Calculated properties

Calculations on CrLa2MgO6 (R-3) (+1.6% biaxial strain in the (0001) plane) with r²SCAN yield a length of lattice vector a of 5.618 angstrom, a unit-cell edge length c of 13.15 angstrom, a ρ_calc of 6.236 g/cm3, a mean NN distance of 2.043 angstrom, a shortest O–neighbor distance in the first coordination shell of 1.929 angstrom and a largest O–ligand distance in the first coordination shell of 2.058 angstrom. Calculations on Mn2Ni9Sb (P4/mmm) with GGA-PBEsol yield a length of lattice vector a of 3.584 angstrom, a unit-cell edge length c of 10.61 angstrom, a ρ_calc of 9.261 g/cm3 and a mean NN distance of 2.478 angstrom. With GGA-PBEsol, we obtain for Li2Nb2SeTe3 (P3m1) (at 4 GPa) a length of lattice vector a of 3.589 angstrom, a unit-cell edge length c of 14.14 angstrom, a ρ_calc of 6.965 g/cm3, a mean NN distance of 2.691 angstrom and a mean distance d_avg of the 6 nearest atoms from the Nb site of 2.712 angstrom. Calculations on orthorhombic dinickel germanide with r²SCAN yield a length of lattice vector a of 5.108 angstrom, a cell length b of 3.782 angstrom, a unit-cell edge length c of 7.186 angstrom, a ρ_calc of 9.091 g/cm3, a mean NN distance of 2.362 angstrom and a shortest distance between nickel and a neighbouring atom of 2.344 angstrom. Calculations on AlFeRuZr (F-43m) with GGA-PBEsol yield a length of lattice vector a of 6.119 angstrom, a ρ_calc of 7.974 g/cm3 and a mean NN distance of 2.650 angstrom. Calculations on bismuth diselenide (P-1) (at 3 GPa) with rVV10 yield a length of lattice vector a of 4.061 angstrom, a cell length b of 5.719 angstrom, a unit-cell edge length c of 7.803 angstrom, a ρ_calc of 7.309 g/cm3, a mean NN distance of 2.653 angstrom and a shortest Bi–neighbor distance in the first coordination shell of 2.755 angstrom. With r²SCAN, we obtain for Br6Cs2KV (Fm-3m) (no spin) a length of lattice vector a of 11.27 angstrom, a ρ_calc of 3.875 g/cm3 and a mean NN distance of 2.880 angstrom. With HSE, we obtain for magnesium orthogermanate (I-42d) a length of lattice vector a of 7.101 angstrom, a unit-cell edge length c of 6.728 angstrom, a ρ_calc of 3.627 g/cm3, a mean NN distance of 1.815 angstrom, a shortest Ge–neighbor distance in the first coordination shell of 1.755 angstrom and a largest Ge–ligand distance in the first coordination shell of 1.755 angstrom. Experiment gives Mg2GeO4 (olivine, Pnma) a density of 4.029 g/cm³ (single crystal, 298 K). With HSE, we obtain for InO3Si (P-31m) a length of lattice vector a of 5.202 angstrom, a unit-cell edge length c of 5.764 angstrom, a ρ_calc of 4.694 g/cm3, a mean NN distance of 1.762 angstrom, a shortest In–neighbor distance in the first coordination shell of 2.167 angstrom and a largest In–ligand distance in the first coordination shell of 2.167 angstrom. With GGA-PBEsol, we obtain for Li2SSe3Ta2 (P3m1) a length of lattice vector a of 3.423 angstrom, a unit-cell edge length c of 13.39 angstrom, a ρ_calc of 7.884 g/cm3 and a mean NN distance of 2.563 angstrom. Calculations on AlCuTi2 (Pmmm) (+1.5% biaxial strain in the (001) plane) with r²SCAN yield a length of lattice vector a of 2.913 angstrom, a cell length b of 4.002 angstrom, a unit-cell edge length c of 10.49 angstrom, a ρ_calc of 5.056 g/cm3, a mean NN distance of 2.562 angstrom and a shortest Al–neighbor distance in the first coordination shell of 2.582 angstrom. Calculations on CrRh3 (Pm-3m) (+3.6% uniaxial strain along [111]) with r²SCAN yield a length of lattice vector a of 3.822 angstrom, a ρ_calc of 10.74 g/cm3, a mean NN distance of 2.665 angstrom, a shortest Cr–neighbor distance in the first coordination shell of 2.665 angstrom, a largest Cr–ligand distance in the first coordination shell of 2.740 angstrom and an average strain perpendicular to the loading direction of -0.564 %. Calculations on C24H12Cl4N4O2S8 (P-1) (at 6 GPa) with r2SCAN+D3(BJ) yield a length of lattice vector a of 3.401 angstrom, a cell length b of 11.19 angstrom, a unit-cell edge length c of 15.21 angstrom, a ρ_calc of 2.321 g/cm3, a mean NN distance of 1.299 angstrom and a shortest S–neighbor distance in the first coordination shell of 1.703 angstrom. Experimentally, C24H12Cl4N4O2S8 (P-1) has a = 3.757, b = 12.243, c = 15.804 Å (293.1 K, X-ray diffraction, on the paper's own axes). With HSE, we obtain for Ag2AsCs4P (Amm2) a length of lattice vector a of 6.502 angstrom, a cell length b of 11.11 angstrom, a unit-cell edge length c of 8.138 angstrom, a ρ_calc of 4.821 g/cm3, a mean NN distance of 3.107 angstrom and a shortest Cs–neighbor distance in the first coordination shell of 3.733 angstrom. Calculations on Ca2Ge3Ir4Zn (P-4m2) with r²SCAN yield a length of lattice vector a of 4.173 angstrom, a unit-cell edge length c of 10.24 angstrom, a ρ_calc of 10.54 g/cm3 and a mean NN distance of 2.600 angstrom. Calculations on Pd7Sn3 (C2/m) (+3% biaxial strain in the (001) plane) with r²SCAN yield a length of lattice vector a of 14.87 angstrom, a cell length b of 4.267 angstrom, a unit-cell edge length c of 5.624 angstrom, a ρ_calc of 10.83 g/cm3, a mean NN distance of 2.710 angstrom and a shortest Sn–neighbor distance in the first coordination shell of 2.666 angstrom. With r²SCAN, we obtain for Co3Fe3Pd4 (P3m1) a length of lattice vector a of 2.672 angstrom, a unit-cell edge length c of 21.14 angstrom, a ρ_calc of 9.781 g/cm3 and a mean NN distance of 2.541 angstrom. Calculations on Ga2TeSe4 (I4/m) (+2% uniaxial strain along [001]) with HSE yield a length of lattice vector a of 7.649 angstrom, a unit-cell edge length c of 6.579 angstrom, a ρ_calc of 5.030 g/cm3, a mean NN distance of 2.494 angstrom, a shortest Ga–neighbor distance in the first coordination shell of 2.440 angstrom and a largest Ga–ligand distance in the first coordination shell of 2.440 angstrom. With r²SCAN, we obtain for Y2NiGe3 (P6/mmm) a length of lattice vector a of 8.155 angstrom, a unit-cell edge length c of 4.080 angstrom, a ρ_calc of 6.423 g/cm3, a mean NN distance of 2.541 angstrom, a shortest Y–neighbor distance in the first coordination shell of 3.080 angstrom and a largest Y–ligand distance in the first coordination shell of 3.188 angstrom. Calculations on Ga2Ir2La (I4/mmm) with r²SCAN yield a length of lattice vector a of 4.305 angstrom, a unit-cell edge length c of 10.16 angstrom, a ρ_calc of 11.69 g/cm3 and a mean NN distance of 2.644 angstrom. Calculations on Cu3Pd3In2SnSb (Pm) with r²SCAN yield a length of lattice vector a of 5.417 angstrom, a cell length b of 4.373 angstrom, a unit-cell edge length c of 7.567 angstrom, a ρ_calc of 9.079 g/cm3, a mean NN distance of 2.604 angstrom and an interaxial angle β in the conventional cell of 90.38 degrees. Calculations on alpha-Y2Si2O7 (P-1) (+0.5% uniaxial strain along [001]) with r²SCAN yield a length of lattice vector a of 6.594 angstrom, a cell length b of 6.633 angstrom, a unit-cell edge length c of 12.09 angstrom, a ρ_calc of 4.361 g/cm3, a mean NN distance of 1.733 angstrom and a shortest Y–neighbor distance in the first coordination shell of 2.189 angstrom. In the lab, Y2Si2O7 (P-1) shows a = 6.587, b = 6.639, c = 12.032 Å (X-ray powder diffraction, on the paper's own axes). In the lab, unstrained Y2Si2O7 (α, P-1) shows a density of 4.18 g/cm³ (theoretical (X-ray) density). Calculations on Cl2O2Pb2Zn (C2/m) (-1.5% biaxial strain in the (001) plane) with r2SCAN+rVV10 yield a length of lattice vector a of 11.32 angstrom, a cell length b of 3.733 angstrom, a unit-cell edge length c of 7.554 angstrom, a ρ_calc of 7.087 g/cm3, a mean NN distance of 2.241 angstrom and a shortest Cl–neighbor distance in the first coordination shell of 2.691 angstrom. Calculations on AgCo (R-3m) (at 8 GPa) with GGA-PBEsol yield a length of lattice vector a of 2.635 angstrom, a unit-cell edge length c of 13.07 angstrom, a ρ_calc of 10.57 g/cm3, a mean NN distance of 2.635 angstrom, a shortest Co–neighbor distance in the first coordination shell of 2.635 angstrom and a largest Co–ligand distance in the first coordination shell of 2.657 angstrom. Calculations on Al8Ni3Rh3Ru2 (P4/mmm) with r²SCAN yield a length of lattice vector a of 4.138 angstrom, a unit-cell edge length c of 11.87 angstrom, a ρ_calc of 7.375 g/cm3, a mean NN distance of 2.540 angstrom, a shortest Ni–neighbor distance in the first coordination shell of 2.534 angstrom and a largest Ni–ligand distance in the first coordination shell of 2.542 angstrom. With HSE06+D3, we obtain for Kr (P63/mmc) (at 8 GPa) a length of lattice vector a of 3.452 angstrom, a unit-cell edge length c of 5.638 angstrom, a ρ_calc of 4.782 g/cm3 and a mean NN distance of 3.452 angstrom. When Kr (fcc, Fm-3m) at ambient pressure is measured, the density is 3.093 g/cm³ (0 K). Calculations on Au5Cu5Sn2 (P2) (at 7.5 GPa) with r²SCAN yield a length of lattice vector a of 5.329 angstrom, a cell length b of 4.627 angstrom, a unit-cell edge length c of 7.359 angstrom, a ρ_calc of 14.13 g/cm3, a mean NN distance of 2.669 angstrom and a shortest Sn–neighbor distance in the first coordination shell of 2.663 angstrom. With HSE, we obtain for CdPb2SnTe4 (R3m) (at 1.5 GPa) a length of lattice vector a of 4.465 angstrom, a unit-cell edge length c of 43.37 angstrom, a ρ_calc of 7.692 g/cm3, a mean NN distance of 3.121 angstrom, a shortest Sn–neighbor distance in the first coordination shell of 3.131 angstrom and a largest Sn–ligand distance in the first coordination shell of 3.143 angstrom. Calculations on NiPtCuAl3 (Pmm2) with r²SCAN yield a length of lattice vector a of 4.206 angstrom, a cell length b of 4.212 angstrom, a unit-cell edge length c of 5.400 angstrom, a ρ_calc of 6.913 g/cm3 and a mean NN distance of 2.464 angstrom. Calculations on Ir2Ni (P-3m1) with r²SCAN yield a length of lattice vector a of 2.681 angstrom, a unit-cell edge length c of 6.334 angstrom, a ρ_calc of 18.67 g/cm3, a mean NN distance of 2.569 angstrom, a shortest Ir–neighbor distance in the first coordination shell of 2.569 angstrom and a largest Ir–ligand distance in the first coordination shell of 2.716 angstrom. With r²SCAN, we obtain for BiLa2Te2Y (Imm2) (-1.2% uniaxial strain along [001]) a length of lattice vector a of 4.578 angstrom, a cell length b of 6.470 angstrom, a unit-cell edge length c of 13.51 angstrom, a ρ_calc of 6.896 g/cm3, a mean NN distance of 3.183 angstrom and a shortest Te–neighbor distance in the first coordination shell of 3.134 angstrom. With HSE06+D3, we obtain for AlAsSSi (P3m1) (-1% biaxial strain in the (0001) plane) a length of lattice vector a of 3.592 angstrom, a unit-cell edge length c of 8.073 angstrom, a ρ_calc of 2.984 g/cm3, a mean NN distance of 2.327 angstrom, a shortest Al–neighbor distance in the first coordination shell of 2.302 angstrom and a largest Al–ligand distance in the first coordination shell of 2.428 angstrom.